{"compound": "Ba4CaSc3Sb4", "space_group": "I-42m", "method": "PET-OMat-S (machine-learned potential)", "volume [Å³ per atom]": 34.6}
{"compound": "magnesium dioxide", "space_group": "Pa-3", "method": "M08-HX", "theoretical band-gap energy [eV]": 9.75, "measured": "MgO2 (Pa-3): optical gap 4.41 eV (nanostructure, UV-Vis absorption)"}
{"compound": "ZrSn2S3Se3", "space_group": "P3m1", "method": "SCAN+rVV10", "theoretical band-gap energy [eV]": 0.83}
{"compound": "Zn2HfO4", "space_group": "Pbam", "method": "PET-MAD-S 1.6 (machine-learned potential)", "G_VRH [GPa]": 63.32, "VRH-averaged elastic modulus E [GPa]": 169.2, "isotropic Poisson ratio (VRH)": 0.336, "longitudinal wave speed cL in a polycrystal [km s⁻¹]": 5.809, "S-wave velocity of the polycrystalline material [km s⁻¹]": 2.887, "Debye temperature (elastic) [K]": 425.4}